{"compound": "ordered AlP0.2As0.8", "space_group": "#119", "system": "(100) facet, film 4.0 angstroms in thickness", "method": "LDA", "E_vac − E_CBM [eV]": 3.73}
{"compound": "Ca2 O6 Pb1 Ti1", "space_group": "#87", "method": "r2SCAN", "computed VBM–CBM gap [eV]": 2.05}
{"compound": "Co1 Mo3 Ru3", "space_group": "#160", "system": "(11-20) facet, film 6.7 angstroms in thickness", "method": "LDA", "net magnetization [μ_B/atom]": 0.10}
{"compound": "wurtzite silicon carbide", "system": "B replacing C, 1/18 substitution", "method": "r2SCAN", "energy of substitution [eV]": 2.57}
{"compound": "Al1 Ga2 Li3 O6", "space_group": "#12", "system": "(100) facet, film 8.6 angstroms in thickness", "method": "HSE06@PBE", "computed VBM–CBM gap [eV]": 3.87}
{"compound": "L10 NiFe", "system": "(101) facet, film 10.3 angstroms in thickness", "method": "PBE", "avg. NN distance rNN [Å]": 2.484, "slab thickness d between the centres of the outermost atoms [Å]": 8.165, "minimum distance between any two atoms [Å]": 2.474}
{"compound": "Bi1 S1 Sb1 Se1 Te1", "space_group": "#8", "method": "PET-MAD-S 1.6+D3(BJ) (machine-learned potential)", "mixing energy relative to BiSbSe2Te and BiSbS2Te in the R3m structure [meV/atom]": 8.558}
{"compound": "wurtzite germanium carbide", "system": "(10-10) facet, H-terminated 14.1 Å slab", "method": "revPBE+D3(BJ)", "valence band maximum below the vacuum level [eV]": 4.30}
{"compound": "Al2 In1 N3", "space_group": "#156", "system": "(11-20) facet, film 6.5 angstroms in thickness", "method": "PBE+D3", "computed VBM–CBM gap [eV]": 1.28}
{"compound": "BiTeCl", "space_group": "P63mc", "system": "sheet, 1 layer", "method": "r²SCAN+D3(BJ)", "remark": "doubtful", "valence band maximum below the vacuum level [eV]": 7.11}
{"compound": "In1 N3 Sc1 Y1", "space_group": "#44", "system": "neutral missing Sc atom, 30-site supercell", "method": "r2SCAN", "average outward movement of the atoms coordinating the defect site [Å]": 0.225, "maximum displacement of a host atom from its unrelaxed position [Å]": 0.262}
{"compound": "NiCo2S4", "space_group": "I41/amd", "system": "neutral Co vacancy, 28-atom cell", "method": "PBE", "average outward movement of the atoms coordinating the defect site [Å]": 0.055, "maximum displacement of a host atom from its unrelaxed position [Å]": 0.092}
{"compound": "Ta2O5 (tantalum pentoxide)", "space_group": "#65", "system": "(010) facet, film 6.6 angstroms in thickness", "experiment": "Ta2O5 (phase not stated): electron affinity 3.2 eV", "method": "LAK", "E_vac − E_CBM [eV]": 3.38}
{"compound": "Ga5PAs4", "space_group": "R3m", "method": "LDA", "remark": "doubtful: it includes the strain energy of another functional's geometry", "E_f [eV atom⁻¹]": -0.34}
{"compound": "Ga1 In1 S1 Se1", "space_group": "#160", "system": "two-dimensional (2D) nanosheet, 2-layer stack", "method": "PBE+D3(BJ)", "remark": "doubtful", "E_vac − E_CBM [eV]": 4.69}
{"compound": "CuO (cupric oxide)", "system": "film, in (101) orientation,, around 8 angstroms thick, outermost oxygen swapped out for sulfur", "method": "PBE+D4", "work function φ [eV]": 5.27}
{"compound": "Co3 Ir1", "space_group": "#36", "system": "(110) facet, film 4.4 angstroms in thickness", "method": "PBE", "work function φ [eV]": 4.83}
{"compound": "Ca1 Cu4 Pt1", "space_group": "#187", "method": "r2SCAN", "volume [A^3/atom]": 15.4}
{"compound": "Cd2HgZnS4", "space_group": "P3m1", "system": "neutral S vacancy (next to 1 Cd and 3 Hg), 32-atom cell", "method": "HSE06@PBE", "computed widest DOS gap near the Fermi level EF [eV]": 1.684, "computed occupied-unoccupied gap [eV]": 1.684}
{"compound": "Na6PbO5", "space_group": "I4mm", "system": "(100) surface, 11.7 Å film", "method": "PBEsol+D3(BJ)", "remark": "doubtful: it includes the strain energy of another functional's geometry", "E_surf [J/m²]": 1.28}
{"compound": "Cs1 Hg1 Sb1", "space_group": "#194", "system": "Te replacing Sb, 1/8 substitution", "method": "PW91", "remark": "doubtful: it includes the strain energy of another functional's geometry", "energy of substitution [eV]": -0.48}
{"compound": "ordered AlAs0.75Sb0.25", "space_group": "#160", "system": "neutral missing Al atom (site 3 of 4), 32-site supercell", "method": "PBE", "average outward movement of the atoms coordinating the defect site [Å]": -0.258, "maximum displacement of a host atom from its unrelaxed position [Å]": 0.320}
{"compound": "Ge1 N4 Si2", "space_group": "#11", "system": "neutral Ge-on-Si antisite defect (site 2 of 2), 28-site supercell", "method": "GLLB-SC", "computed widest DOS gap near the Fermi level EF [eV]": 5.369, "computed occupied-unoccupied gap [eV]": 5.369}
{"compound": "β-nickel monoaluminide", "system": "(110) facet, film 4.0 angstroms in thickness", "experiment": "work function 4.81 eV (CsCl structure (B2), (110) face, photoemission low-energy cutoff)", "method": "optB86b-vdW", "work function φ [eV]": 4.90}
{"compound": "Ni3 Pt1 Si4", "space_group": "#146", "method": "r2SCAN", "lattice parameter a [Å]": 6.496, "c-axis lattice parameter [Å]": 7.901}
{"compound": "InGaBP3", "space_group": "P3m1", "system": "(11-20) surface, 3.7 Å film", "method": "PBE+D3", "valence band maximum below the vacuum level [eV]": 5.50}
{"compound": "Al5InAs6", "space_group": "Cm", "system": "(010) surface, 6.1 Å film", "method": "HSE06", "E_vac − E_CBM [eV]": 4.88}
{"compound": "Hf1 Mo1 S6 Sn1", "system": "two-dimensional (2D) nanosheet", "method": "PBE", "remark": "doubtful: the gap is so narrow that the bands may be inverted", "hole effective mass mh* harmonically averaged over directions [m₀]": 0.327}
{"compound": "Ti3CN2", "space_group": "Immm", "method": "PBEsol", "lattice parameter a [Å]": 2.992, "lattice constant b [Å]": 4.227, "c-axis lattice parameter [Å]": 8.996}
{"compound": "ordered In0.5Ga0.5As", "space_group": "#31", "system": "(100) facet, film 16.5 angstroms in thickness", "method": "HSE06", "E_vac − E_CBM [eV]": 3.89}
{"compound": "rhombohedral BaTiO3", "space_group": "R3m", "system": "N substituting for O, 16.7% N", "method": "TASK", "net spin magnetization integrated over the cell [Bohr magnetons]": 1, "maximum local spin moment [Bohr magnetons]": 0.366}
{"compound": "AgInTe2", "space_group": "I-42d", "system": "(110) surface, 9.1 Å film", "method": "PBEsol", "valence band maximum below the vacuum level [eV]": 5.14}